DFT results

crystal & symmetry & case & experiment & method & remark & result \\
\hline
BN & P-6m2 & - & BN (F-43m): Poisson's ratio 0.12 (single crystal, dense-aggregate value from single-crystal elastic constants) & r2SCAN+rVV10 & - & elastic tensor component C$_{33}$ 38.07 GPa; elastic tensor component C$_{44}$ 6.56 GPa; Poisson's ratio (Hill) 0.218 \\
Ta3BC2 & I4/mmm & at 16 GPa & - & DFT (PBE) & - & V/N 11.0 A^3/atom \\
In6P2As3Sb & P3m1 & +3% biaxial strain in the (0001) plane & - & r2SCAN meta-GGA & - & electronic DOS in a window of about ±0.4 eV centered on the Fermi energy 0.435 states/eV per atom; strain energy 12.47 meV/atom; average in-plane stress (tensile positive) 2.723 GPa \\
CsRbHfF6 & P3m1 & +2% uniaxial strain along [11-20] & - & DFT (PBE) & - & mean lateral strain ε$_{lat}$ -0.599 % \\
ordered Sc$_{0.5}$Al$_{0.5}$N & P3m1 & at a pressure of 10 GPa & - & r2SCAN meta-GGA & without LO-TO splitting & top zone-centre optical mode 723 cm^-1 \\
ordered Ta$_{0.25}$Nb$_{0.75}$N & C2 & - & - & DFT (PBE) & doubtful: it includes the strain energy of another functional's geometry & formation enthalpy -1.12 eV atom⁻¹ \\
Mg$_7$Ta & Fm$\bar{3}$m & - & - & DFT (PBE) & without LO-TO splitting & top zone-centre optical mode 304 cm^-1 \\
Ruddlesden-Popper strontium orthotitanate & I4/mmm & at a pressure of 15 GPa & Sr2TiO4 (I4/mmm) at ambient pressure: volume 13.58 Å³/atom (diffraction) & rigid-ion Morse (force field) & - & V/N 12.5 A^3/atom \\
F$_2$Na$_4$Se$_2$Sr & P4/mmm & using the Na$_4$SrTe$_2$F$_2$ cell parameters & - & HSE06@PBE & - & calculated minimum direct band gap 2.416 eV \\
sodium hydrogen difluoride (NaHF$_2$) & R$\bar{3}$m & -1.2% [0001] uniaxial strain & unstrained NaHF2 (R-3m): highest zone-centre phonon 1500 cm⁻¹ (A2u, HF2 asymmetric stretch, broad band, vibrational and neutron spectroscopy) & MACE-MPA-0 (machine-learned potential) & without LO-TO splitting & top zone-centre optical mode 1586 cm^-1 \\
ordered GaP$_{0.5}$As$_{0.5}$ & P$\bar{4}$m2 & using the Al$_2$PAs cell parameters & - & DFT (PBE) & - & Voigt–Reuss–Hill shear modulus 45.86 GPa; Young's modulus (Voigt–Reuss–Hill average) 112.8 GPa; elastic tensor component C$_{11}$ 139.4 GPa; elastic tensor component C$_{12}$ 22.45 GPa; elastic tensor component C$_{13}$ 47.89 GPa \\
wurtzite ZnTe & P63mc & - & ZnTe (zinc blende, F-43m): highest zone-centre phonon 177 cm⁻¹ (single crystal, 300 K, off-resonance Raman) & DFT (PBE) & without LO-TO splitting & top zone-centre optical mode 174 cm^-1 \\
ClI$_2$Na$_3$ & P$\bar{3}$m1 & under biaxial strain of -1.5% in the (0001) plane & - & HSE06@PBE & - & calculated band gap 4.12 eV \\
AgAl$_2$Mn & P4/mmm & - & - & DFT-LDA & - & calculated band gap 0.00 eV \\
S$_4$TaW & - & 2D sheet, uniaxially strained by +3% along a shortest lattice vector & - & PW91 & - & electronic DOS in a window of about ±0.2 eV centered on the Fermi energy 0.390 states/eV per atom \\
NiO & - & sheet & - & DFT (PBE) & - & workfunction 4.86 eV \\
nickel disilicide (NiSi$_2$) & I4/mmm & - & NiSi2 (CaF2 type, Fm-3m): formation enthalpy -20.7 kcal/mol & DFT (PBE) & - & formation enthalpy 0.02 eV atom⁻¹ \\
NbHf3O8 & C222 & - & - & SevenNet-l3i5 (machine-learned potential) & - & Voigt–Reuss–Hill shear modulus 33.08 GPa; Young's modulus (Voigt–Reuss–Hill average) 93.51 GPa; Poisson's ratio (Hill) 0.413; longitudinal sound velocity v$_l$ (polycrystalline) 5.493 km/s; polycrystalline transverse sound velocity 2.112 km/s; Debye temperature derived from elastic moduli 295.1 K \\
GeO$_6$Zr$_2$ & C222 & - & - & DFT (PBE) & - & calculated minimum direct band gap 4.632 eV \\
ordered Ge$_{0.875}$Si$_{0.125}$ & P3m1 & - & - & PET-OMat-S (machine-learned potential) & - & V/N 23.4 A^3/atom \\
potassium aurate (KAuO$_2$) & P$\bar{3}$m1 & using the AgAuO$_2$ cell parameters & - & DFT (PBE) & - & electronic DOS in a window of about ±0.2 eV centered on the Fermi energy 0.632 states/eV per atom; average Fermi velocity 2.221 10⁵ m/s \\
Ag$_6$InSn & P4/mmm & - & - & PET-OMat-S (machine-learned potential) & - & V/N 19.2 A^3/atom \\
MoNbSe$_3$Te & P3m1 & - & - & DFT-LDA & - & electronic DOS in a window of about ±0.2 eV centered on the Fermi energy 0.503 states/eV per atom \\
ZrCu & P4/nmm & on the lattice of ZrAg & - & DFT (PBEsol) & - & bulk resistivity × MFP, basal plane 10.36 10⁻¹⁶ Ω m²; ρ × λ parallel to the c axis 16.64 10⁻¹⁶ Ω m² \\
cubic barium ruthenate & - & - & BaRuO3 (R-3m): volume 13.78 Å³/atom (diffraction) & DFT (PBEsol) & - & V/N 12.6 A^3/atom \\
Al$_4$TbY & P6/mmm & under biaxial strain of +1.2% in the (11$\bar{2}$0) plane & - & DFT (PBEsol) & - & magnetic moment per atom 1.01 Bohr magnetons per atom \\
LiNbO3-type ZnSnO3 & R3c & - & - & rigid-ion Morse (force field) & - & V/N 11.0 A^3/atom \\
MgZnO2 & P-4m2 & - & MgZnO2 (alloy, P63mc): band gap 4.5 eV (film) & DFT (PBE) & - & calculated minimum direct band gap 2.006 eV \\
anti-NiAs-type niobium nitride & - & under biaxial strain of +1% in the (0001) plane & unstrained NbN (P63/mmc): volume 10.55 Å³/atom (diffraction) & rSCAN & - & V/N 11.0 A^3/atom \\
zinc-blende hafnium carbide & - & - & - & HSE06@PBE & doubtful: the step to a band edge, which was taken from another method's bands, may not hold here & calculated minimum direct band gap 0.957 eV \\
SSeSn & Cm & +2% [010] uniaxial strain & - & PET-OMat-S+D3(BJ) (machine-learned potential) & - & strain energy 2.733 meV/atom; uniaxial stress (+ tensile, − compressive) 1.735 GPa \\
rock-salt silicon carbide & Fm$\bar{3}$m & - & - & rev-vdW-DF2 & - & electronic DOS in a window of about ±0.2 eV centered on the Fermi energy 0.150 states/eV per atom; energy per atom referenced to the P63mc structure 739.4 meV/atom \\